DFT results

SrZnO2 (strontium zinc oxide) (R-3m), +2.4% biaxial strain in the (0001) plane, other dimensions held by r²SCAN => computed energy band gap 2.66 eV [measured: SrZnO2 (Pnma): band gap = 3.95 eV (nanostructure, optical absorption edge)]
corundum V2O3 (R-3c), -1% biaxial strain in the (10-10) plane by GGA-PBEsol => lowest zone-centre optic mode frequency (negative when imaginary) 222.1 1/cm
Cr8MgGa (P-1) by GGA-PBEsol => bulk modulus B 216 GPa
RbCsCaH4 (I4mm) by HSE => computed energy band gap 4.19 eV